DFT results

LDA gives tetragonal Al3NAs2 in I-4m2 (+1.5% biaxial strain in the (001) plane) a theoretical lowest direct band-gap energy E_dir of 0.520 eV.
HSE06 predicts that trigonal ordered NaSe0.25S0.75 in P3m1 has a formation energy of -0.9 eV/atom.
In experiments on MoO3 (Pnma), the volume is 12.68 Å³/atom (293 K, diffraction). HSE06 gives monoclinic MoO3 in Cc (remark: doubtful) a mean atomic volume of 14 Å³ per atom.
r2SCAN+D3(BJ)+SOC gives CsHO in Cmc21 (on the lattice of FrHO) a theoretical lowest direct band-gap energy E_dir of 4.321 eV.
r2SCAN gives orthorhombic HfAg2SeTe2 in Cmc21 a mean atomic volume of 26 Å³ per atom.
r2SCAN predicts that Cd2Zn3Al in R-3m (on the lattice of Mg2Zn3Al) has an average distance from each atom to its closest neighbor of 2.754 Å and an average distance from the Cd site to its 16 nearest neighbors of 3.089 Å.
In the lab, SbSeI (Pnma) shows a volume of 31.15 Å³/atom (diffraction). MACE-MPA-0+D3(BJ) (machine-learned potential) predicts that monoclinic SbSeI in C2/m has a mean atomic volume of 31 Å³ per atom.
rev-vdW-DF2 gives tetragonal CuZrTi4 in P4/mmm an electronic density of states near the Fermi level (within about 0.2 eV) of 1.080 states/eV per atom.
LDA predicts that cubic PtSi2 in Fm-3m (remark: without LO-TO splitting) has a highest phonon wavenumber at q = 0 (without LO–TO splitting) of 305 cm^-1.
r2SCAN+SOC predicts that monoclinic Ag2Ru4WTa in C2/m (on the lattice of TaWRu4Ir2) has a theoretical band gap of 0.0 eV.
Stillinger-Weber (force field) gives monoclinic ZnHg2Se3 in Cm a mean atomic volume of 26 Å³ per atom.
PBEsol gives MgAl5 in P-62m (on the lattice of MgGa5) a Drude plasma energy ħω_p along the c axis of 10.52 eV, a ρ_0λ averaged over transport directions of 6.273 10⁻¹⁶ Ω m², a basal-plane ρλ of 6.422 10⁻¹⁶ Ω m² and a c-axis resistivity–mean free path product of 5.994 10⁻¹⁶ Ω m².